We ran mBJ on cubic perovskite lead titanium oxide (remark: doubtful) and found that its CBM effective mass is 0.90 m_0.

We ran PBE on V-phase Ti4Ni4Si7 and found that its calculated gap between occupied and unoccupied bands at the sampled k-points (may overestimate the band gap, reported as 0 below 0.1 eV) is 0.00 eV.

When LaCo3B4O12 [R32, #155] is calculated with revTPSS (remark: doubtful), the harmonic average of the effective mass of holes over crystal directions is 2.341 m_0.

When InSb (indium monoantimonide) (pressure: 4 GPa) is calculated with PET-OMat-S+D3(BJ) (machine-learned potential), the volume is 32 Å^3/atom. Experimentally, InSb (F-43m) at ambient pressure has a volume of 34.12 Å³/atom (diffraction).